Computed values

crystal; space group; case; method; remark; result; measured
O6 Os1 Ra2 Y1; Fm-3m; -; DFT-PBEsol; "not the ground state; doubtful: the moment doesn't fit the electron count, so bands are partly filled on this k-mesh"; "density of states within about 0.4 eV of the Fermi level 0.298 states/eV per atom; spin polarisation near the Fermi level 38.34 %; largest spin moment on one atom 1.357 μB"; -
Nb4AgSnC2; P-6m2; (11-20) surface, 6.3 Å film; HISS; -; work function 3.73 eV; -
Co1 Fe1 Ge2 Sc1; I-4m2; -; DFT-PBEsol; -; volume 14.5 Å³/atom; -
YGaI4; C2/m; sheet, 3 layers; rVV10; -; electron affinity 4.18 eV; -
Ag1 Cu1 Hg1 S4 Si1; I-4; -; DFT-HSE06; -; "calculated widest gap near the Fermi level 1.469 eV; calculated gap between filled and empty levels 1.469 eV"; -
Hf1 N4 Ti1 Zr2; P3m1; -; MS1; doubtful: it includes the strain energy of another functional's geometry; formation energy -1.68 eV/atom; -
ordered Ba0.2Ca0.8Te; C2/m; (100) slab, film thickness 13.1 Å; DFT-HSE06; -; surface energy 0.65 J/m2; -
MgCdZn3Te5; Cm; (010) surface, 4.4 Å film; WC; -; ionization potential 5.57 eV; -
TiPdAl; P63/mmc; (10-10) surface, 7.7 Å film; EAM (force field); -; surface energy 1.33 J/m2; -
In3 Rh7; C2/m; -; DFT-PBEsol; -; "density of states within about 0.2 eV of the Fermi level 1.117 states/eV per atom; shear modulus (Hill average) 73.74 GPa; Young's modulus (Hill average) 197.8 GPa; Poisson's ratio (Hill average) 0.342; longitudinal speed of sound in a polycrystal 5.128 km/s; transverse speed of sound in a polycrystal 2.516 km/s"; -
Zr3C2; R-3m; (11-20) surface, 8.3 Å film; DFT-r2SCAN; -; surface energy 2.63 J/m2; -
Ta2Nb4CN5; C2/m; neutral C-on-N antisite (next to 5 Nb and 1 Ta), 36-atom cell, from the pure elements; OFR2; doubtful: it includes the strain energy of another functional's geometry; formation energy 1.43 eV; -
Pt1 Se8 Sn1 Ta2; P3m1; neutral Ta-site vacancy (site 2 of 2), 36-atom supercell, referenced to the pure elements; r²SCAN+D3(BJ); -; formation energy 3.18 eV; -
Ge1 P1; R3m; -; rVV10; -; volume 22.6 Å³/atom; Ge1 P1 (C2/m): volume 20.75 Å³/atom (90 K, diffraction)
Co1 S2 Te1; R-3m; -; DFT-HSE06; -; formation energy -0.26 eV/atom; -
Br6 K2 V1; Fm-3m; (111) slab, film thickness 11.7 Å; r²SCAN+D3(BJ)-ATM; -; magnetic moment 0.11 μB/atom; -
Ag2 Al1 Pd2; I4/mmm; (110) slab, film thickness 6.1 Å; MS0; doubtful; density of states within about 0.2 eV of the Fermi level 0.280 states/eV per atom; -
C3 Ti2 Zr1; I4/mmm; (110) slab, film thickness 4.4 Å; DFT-HSE06; doubtful; work function 3.35 eV; -
Cr1 Na2 O4; I-42m; (100) slab, film thickness 11.0 Å; DFT-r2SCAN; -; ionization potential 6.82 eV; -
Ag1 Ca1 Sr1; C2/m; (001) slab, film thickness 7.2 Å; DFT-HSE06; doubtful: it includes the strain energy of another functional's geometry; surface energy 0.53 J/m2; -
Ba1 Pd6 Sb4; P-6m2; Ge-on-Sb substitution (9-fold site), site fraction 1/12; DFT-PBEsol; -; substitution energy -0.02 eV; -
As3 Bi1 Se6; P21/m; (010) slab, film thickness 7.7 Å; DFT-r2SCAN; doubtful: it includes the strain energy of another functional's geometry; surface energy 0.17 J/m2; -
Mo1 Nb2 Ti4; P-1; (001) slab, film thickness 6.0 Å; HLE17; -; work function 4.04 eV; -
Hf2TaS4Te2; P3m1; Nb substituting for Ta, 1 in 4; rVV10; -; "lattice constant a 3.676 Å; lattice constant c 18.74 Å; mean distance from the doped site to its 3 nearest neighbours 2.551 Å; change in volume per atom 0.091 %"; -
BaSrIn; F-43m; (110) surface, 5.8 Å film; r²SCAN+SOC; doubtful: it includes the strain energy of another functional's geometry; surface energy 0.43 J/m2; -
Ca2 Mg1 S3; Immm; (010) slab, film thickness 13.8 Å; PET-OMat-S+D3(BJ) (machine-learned potential); -; surface energy 0.64 J/m2; -
ordered Cs0.2Rb0.8Br; Immm; (001) slab, film thickness 12.2 Å; DFT-HSE06; -; calculated band gap 4.80 eV; -
Ge7 Sn5; Cm; Sb-on-Sn substitution (site 2 of 5), site fraction 1/10; DFT-r2SCAN; -; density of states within about 0.4 eV of the Fermi level 0.196 states/eV per atom; -
Ag2 Ga1 Sr2; C2/c; (100) slab, film thickness 5.0 Å; PET-MAD-S 1.6 (machine-learned potential); -; surface energy 0.62 J/m2; -
Sc3SiSe; P21/m; -; PET-MAD-S 1.6 (machine-learned potential); -; bulk modulus 72 GPa; -
Ca2 Co1 Pt3 Si4; P-4m2; neutral antisite Co on the Pt sublattice (5-fold site), calculated in a cell of 30 atoms; DFT-PBEsol; doubtful; net spin moment of the cell 1.191 μB; -
ordered Sb2S0.5Te2.5; -; neutral Sb-site vacancy (site 3 of 4) in a sheet, calculated in a cell of 20 atoms; DFT-HSE06; doubtful: the moment doesn't fit the electron count, so bands are partly filled on this k-mesh; "calculated widest gap near the Fermi level 0.759 eV; calculated gap between filled and empty levels 0.000 eV; net spin moment of the cell 1.5 μB; largest spin moment on one atom 0.308 μB"; -